First-principles data

formula, space group, case, method, theoretical smallest direct gap [eV], experiment
BiSeBr, "P6_3mc, No. 186", "free-standing 2D crystal, layer count 4", MS2, 0.950, "BiSeBr (Pnma): smallest direct gap = 1.54 eV (film, room-temperature photoluminescence peak)"
calcium chromium nitride (Ca2CrN3), "P-1, No. 2", "(100)-oriented surface, 14.1-Å-thick slab", TASK, 1.165, -
Si2GeSn, "Fmm2, No. 42", -, HSE06, 0.746, -
CuBO2, "I-42d, No. 122", "(110)-oriented surface, 6.1-Å-thick slab", HSE06, 3.624, -